Benchmark for GdRu2Si2 (I4/mmm)

Lattice constant a
- calculated, PBEsol: 4.145 Å
- calculated, PBE: 4.188 Å
- lab: 4.165 Å (tetragonal ThCr2Si2-type, 300 K, neutron powder diffraction)

Lattice constant c
- calculated, PBE: 9.658 Å
- calculated, PBEsol: 9.561 Å
- lab: 9.613 Å (tetragonal ThCr2Si2-type, 300 K, neutron powder diffraction)

Net moment
- calculated, PBEsol: 1.42 μB/atom
- calculated, PBEsol+U+SOC: 1.427 μB/atom
- calculated, r²SCAN: 1.442 μB/atom
- calculated, HISS: 1.442 μB/atom
- calculated, HSE06: 1.44 μB/atom
- calculated, LDA+U: 1.436 μB/atom
- calculated, r²SCAN+rVV10: 1.442 μB/atom
- calculated, PBEsol+U: 1.44 μB/atom
- calculated, LDA: 1.414 μB/atom
- lab: 1.4 μB (saturation moment per atom, ThCr2Si2-type tetragonal, forced ferromagnetic, single crystal, 5 K, magnetization)